Simulation summary

Q: What does DFT-LDA give for Rh3Al (P63/mmc)?
A: The mean density of states in a window of roughly ±0.2 eV centred on E_F is 0.756 states/eV per atom.

Task: estimate the GGA-PBEsol result for orthorhombic MgS2Se2Zn3 (Fmm2, #42) (using the MgCd3S2Se2 cell parameters).
Answer: calculated band gap 1.14 eV

Task: estimate the r2SCAN meta-GGA result for orthorhombic AlGaPSb (P2221, #17).
Answer: m_h* (harmonic average over directions) 0.195 m_e and maximum phonon frequency at Γ (simulation cell) 385.1 cm-1

Q: What does HSE06 hybrid DFT give for monoclinic CK2N4Na2Si (Cm, #8)?
A: The conduction-band effective mass is 0.58 m_e.

Task: estimate the HSE06 hybrid DFT result for tetragonal zinc aluminum hafnium nitride ZnAl2HfN4 (I-42m, #121).
Answer: elastic stiffness constant C33 275.5 GPa, elastic stiffness constant C44 104.6 GPa, VRH Poisson's ratio 0.309, polycrystalline longitudinal sound velocity 6.830 km/s, polycrystalline transverse sound velocity 3.589 km/s and θ_D^el 523.8 K

Task: estimate the GGA-PBEsol result for rhombohedral yttrium iron zinc oxide Y2FeZnO6 (R-3, #148) (using the La2FeZnO6 cell parameters).
Answer: magnetization M 0.20 Bohr magnetons per atom

Task: estimate the GAM result for trigonal AlIn5P4Sb2 (P3m1, #156) (uniaxial strain ∥ [1-100]: +1.5%) (remark: without LO-TO splitting).
Answer: top zone-centre optical mode 412 cm-1

Task: estimate the optPBE-vdW result for BaAuAgGe2 (F222).
Answer: mean density of states in a window of roughly ±0.4 eV centred on E_F 0.405 states/eV per atom

Q: What does GGA-PBEsol give for monoclinic Ga2Na2OSe3 (C2, #5) (uniaxial strain ∥ [010]: +1%) (remark: without LO-TO splitting)?
A: The top zone-centre optical mode is 603 cm-1.

Q: What does r2SCAN meta-GGA give for trigonal C6Si4TaTi (P3m1, #156) (remark: doubtful)?
A: The electrical resistivity at 300 K is 181.5 μΩ-cm.

Task: estimate the AM05 result for trigonal Mg-Ir-Ag compound Mg6IrAg2 (P-3m1, #164).
Answer: mean density of states in a window of roughly ±0.2 eV centred on E_F 0.373 states/eV per atom

Q: What does HISS give for trigonal Ba-Sc-Au-Ga compound BaScAu2Ga2 (P-3m1, #164) (remark: without LO-TO splitting)?
A: The top zone-centre optical mode is 223 cm-1.

Q: What does PET-OMAD-S+D3(BJ) (machine-learned potential) give for HgTe (F-43m) (+2% uniaxial strain along [111])?
A: The lowest zone-center optical phonon frequency (negative if imaginary) is 117.2 cm-1.

Q: What does GAM give for monoclinic TiSe2 (titanium diselenide) (P21/c, #14) (remark: doubtful: the gap is so narrow that the bands may be crossed or inverted)?
A: The calculated band gap is 0.10 eV.
In experiments on TiSe2 (1T, normal state (1x1x1), P-3m1), the band gap is 0.08 eV (300 K, ARPES).

Q: What does PET-MAD-S 1.6 (machine-learned potential) give for trigonal Al2AsBi5In4 (P3m1, #156)?
A: The K_0 is 41 GPa.

Q: What does r2SCAN meta-GGA give for trigonal N2SeTh2 (P-3m1, #164) (uniaxial strain ∥ [1-100]: +2%)?
A: The lattice constant a is 4.093 Å, the c is 7.162 Å, the calculated density is 9.254 g/cm^3, the average nearest-neighbour interatomic distance is 2.516 Å, the d_min(Th–first shell) is 2.357 Å and the longest Th bond length in the first coordination shell is 2.428 Å.
Experimentally, unstrained N2SeTh2 (Ce2O2S type, P-3m1) has a = 4.029, c = 7.156 Å (X-ray diffraction) and a density of 9.43 g/cm³ (X-ray density, X-ray diffraction).

Task: estimate the HSE06 hybrid DFT result for orthorhombic Ir-Rh-Al compound Ir2RhAl3 (Cmmm, #65) ((001) in-plane biaxial strain of -1%).
Answer: cell volume per atom 13.1 Å3/atom

Task: estimate the GGA-PBEsol result for Li2InGaS3Se (P1).
Answer: ⟨ε_∞⟩ 5.343 and direction-averaged n(0) 2.312

Task: estimate the HSE06 hybrid DFT result for CrB-type vanadium monoboride ((100) biaxial strain, ε_∥ = +2.4%, ε_⊥ = 0).
Answer: mean density of states in a window of roughly ±0.2 eV centred on E_F 0.228 states/eV per atom, average electron speed at the Fermi level 4.760 10⁵ m/s, strain energy per atom 23.45 meV per atom and average in-plane stress (tensile positive) 16.86 GPa

Q: What does AFQMC give for trigonal CaClI (P3m1, #156)?
A: The cohesive energy is 3.801 eV/atom.

Q: What does PET-OMAD-S (machine-learned potential) give for tetragonal zirconium titanium silicide ZrTi2Si2 (P4/mbm, #127)?
A: The K_0 is 132 GPa.

Q: What does HSE06 hybrid DFT give for Cd2HgZnSe4 (Cm)?
A: The d_min(Hg–first shell) is 2.651 Å and the longest Hg bond length in the first coordination shell is 2.667 Å.

Task: estimate the WC result for cubic Mg-Zr-Ir-In compound MgZrIrIn (F-43m, #216) (uniaxial strain ∥ [110]: +3%).
Answer: calculated band gap 0.64 eV

Q: What does SCAN give for tetragonal GaVO4 (gallium vanadate) (I-4, #82) (P = 4 GPa)?
A: The calculated minimum direct band gap is 3.793 eV.

Task: estimate the HSEsol+SOC result for SrCu2Sn2 (C2/m).
Answer: cell volume per atom 21.8 Å3/atom

Task: estimate the r2SCAN meta-GGA result for monoclinic Hg3S4Se2Zn3 (Cm, #8).
Answer: m_h* (harmonic average over directions) 0.241 m_e

Task: estimate the MACE-MPA-0 (machine-learned potential) result for rhombohedral magnesium lead sulfide Mg2Pb3S5 (R-3m, #166) (uniaxial strain ∥ [1-100]: -2%).
Answer: lowest zone-center optical phonon frequency (negative if imaginary) 33.13 cm-1

Task: estimate the GW (G0W0 from HSE06) result for orthorhombic rubidium barium tantalum oxide RbBa2TaO5 (Immm, #71) ((010) in-plane biaxial strain of +1.6%).
Answer: calculated band gap 4.89 eV

Q: What does HSE06 hybrid DFT give for rhombohedral yttrium indium sulfide YInS2 (R-3m, #166)?
A: The lowest zone-center optical phonon frequency (negative if imaginary) is 42.33 cm-1.

Q: What does LMBJ give for monoclinic AlAs4GaIn4P2 (Cm, #8) ((001) in-plane biaxial strain of +0.75%)?
A: The calculated band gap is 0.92 eV.

Task: estimate the r2SCAN meta-GGA result for orthorhombic Sr2SnO4 (strontium orthostannate) (Cmce, #64) (P = 10 GPa) (remark: without LO-TO splitting).
Answer: top zone-centre optical mode 860 cm-1

Q: What does evGW0@r²SCAN give for monoclinic Ca2GeSe4Sn (P2/m, #10)?
A: The calculated band gap is 1.68 eV.